Calculated properties

1. Rb2C2 (space group Pnma): HSE06 hybrid DFT calculated minimum direct band gap 4.93 eV, bandgap calculated with spin–orbit coupling (SOC) 4.87 eV
2. SiO2 (space group C2221): HSE06 hybrid DFT calculated minimum direct band gap 7.48 eV, bandgap calculated with spin–orbit coupling (SOC) 7.48 eV; vs experiment: SiO2 (P42/mnm): optical gap 8.75 eV (single crystal, 290 K, optical absorption threshold); SiO2 (quartz, P3121): band gap 9.0 eV (approximate)
3. Au2SrO4 (space group I41/a): GW (G₀W₀@r2SCAN) calculated minimum direct band gap 3.36 eV, renormalisation factor Z at the valence-band maximum 0.74, quasiparticle weight at the conduction band minimum 0.76, bandgap calculated with spin–orbit coupling (SOC) 3.22 eV, calculated lowest direct energy gap with spin–orbit effects 3.22 eV
4. BeLi4Br6 (space group Cc): HSE06 hybrid DFT calculated minimum direct band gap 6.05 eV, bandgap calculated with spin–orbit coupling (SOC) 5.95 eV
5. AlGaPt2Ti2Li2 (space group P-4m2): r2SCAN meta-GGA calculated minimum direct band gap 1.49 eV, bandgap calculated with spin–orbit coupling (SOC) 1.13 eV
6. K2PbHfTe4 (space group P2/m): HSE06 hybrid DFT calculated minimum direct band gap 0.96 eV, bandgap calculated with spin–orbit coupling (SOC) 0.71 eV, calculated lowest direct energy gap with spin–orbit effects 0.81 eV
7. CrAgF6 (space group P-1): HSE06 hybrid DFT calculated minimum direct band gap 2.56 eV
8. LiHCO3 (space group P-1): HSE06 hybrid DFT calculated minimum direct band gap 7.60 eV, bandgap calculated with spin–orbit coupling (SOC) 7.40 eV
9. Ca3BrCl5 (space group Cmmm): HSE06 hybrid DFT calculated minimum direct band gap 6.45 eV, bandgap calculated with spin–orbit coupling (SOC) 6.42 eV
10. foordite (Nb2SnO6): GW (G₀W₀@r2SCAN) calculated minimum direct band gap 3.20 eV, renormalisation factor Z at the valence-band maximum 0.78, quasiparticle weight at the conduction band minimum 0.77, bandgap calculated with spin–orbit coupling (SOC) 3.07 eV, calculated lowest direct energy gap with spin–orbit effects 3.19 eV; vs experiment: optical gap 2.33 eV (roughly, with about 2.45 eV in most powders from a flux, at an unstated temperature, by diffuse reflectance)
11. MoSbO5 (space group P21/c): HSE06 hybrid DFT calculated minimum direct band gap 2.43 eV
12. CrRbCl3 (space group C2/c): HSE06 hybrid DFT calculated minimum direct band gap 3.31 eV